DFT results

r²SCAN gives As6Be4Ge5Po [#216] a cell volume per atom of 20.8 A^3/atom.
r2SCAN+rVV10 predicts that Cu2O4Se [#2] has a cell volume per atom of 12.8 A^3/atom.
r²SCAN gives Cr3Ni3Pd [#57] a cell volume per atom of 12.2 A^3/atom.
r²SCAN gives YIrB [Pbca] a cell volume per atom of 17.2 A^3/atom.
r2SCAN+rVV10 predicts that Al2HfTe5 [#62] has a cell volume per atom of 32.4 A^3/atom.
r2SCAN+U gives Cu2MoO5 [#12] a cell volume per atom of 11.6 A^3/atom.
r²SCAN gives Al2CuFe [#123] a cell volume per atom of 12.4 A^3/atom.
r²SCAN predicts that GeScTa6 [#210] has a cell volume per atom of 17.9 A^3/atom.
r²SCAN predicts that BMo3N5 [#8] has a cell volume per atom of 11.2 A^3/atom.
r²SCAN gives ScAlTiO5 [Cmc21] a cell volume per atom of 11.3 A^3/atom.
r²SCAN gives CaNb4Pd2 [#1] a cell volume per atom of 18.4 A^3/atom.
r²SCAN predicts that BiCd2GeNaSr [#11] has a cell volume per atom of 27.4 A^3/atom.
r2SCAN+rVV10 gives CsRbCu4F12 [P21] a cell volume per atom of 14.1 A^3/atom.
r2SCAN+rVV10 gives Cd3Pr2Sb4 [#6] (spin-restricted) a cell volume per atom of 31.0 A^3/atom.
r²SCAN predicts that In2N5NbZn2 [#4] has a cell volume per atom of 13.7 A^3/atom.
r2SCAN+rVV10 gives GaSbSn2 [#121] a cell volume per atom of 31.6 A^3/atom.
r²SCAN gives Be2GaAl5Si2N10 [P21] a cell volume per atom of 9.7 A^3/atom.
r2SCAN+U+rVV10 gives Cl5FeW [#40] a cell volume per atom of 25.9 A^3/atom. Measurements on Cl5FeW (C2/c) find a volume of 22.21 Å³/atom (298 K, diffraction).
r²SCAN gives Ga2HfO5 [#15] a cell volume per atom of 10.9 A^3/atom.
r2SCAN+U+rVV10 predicts that Co3MoO8Te [#18] has a cell volume per atom of 12.3 A^3/atom.
r2SCAN+rVV10 gives BeFNO3 [#19] a cell volume per atom of 14.1 A^3/atom.
r2SCAN+rVV10 gives Mg2(CH2O2N)(BO3) [#4] a cell volume per atom of 12.9 A^3/atom.
r²SCAN gives La3AgO5 [P63/mcm] a cell volume per atom of 15.2 A^3/atom.
r2SCAN+U gives NiO6Sc3 [#14] a cell volume per atom of 10.6 A^3/atom.
r2SCAN+rVV10 predicts that Mo2O7Sn [#65] has a cell volume per atom of 13.3 A^3/atom.
r²SCAN predicts that AlGe2N3 [#187] has a cell volume per atom of 15.9 A^3/atom.
r²SCAN predicts that Fe4P2Si2Sr [#139] has a cell volume per atom of 14.0 A^3/atom.
r²SCAN predicts that B2BeC4 [#8] has a cell volume per atom of 8.1 A^3/atom.
r²SCAN predicts that O4SiTa [#51] has a cell volume per atom of 12.6 A^3/atom.
r²SCAN predicts that Ga2O6TiZn [#186] has a cell volume per atom of 10.6 A^3/atom.
optB86b-vdW gives KAuTe [P63/mmc] a cell volume per atom of 30.7 A^3/atom. When it is measured, the volume is 30.36 Å³/atom (diffraction).
r²SCAN gives NiPt2Sc2Si2 [#55] a cell volume per atom of 15.2 A^3/atom.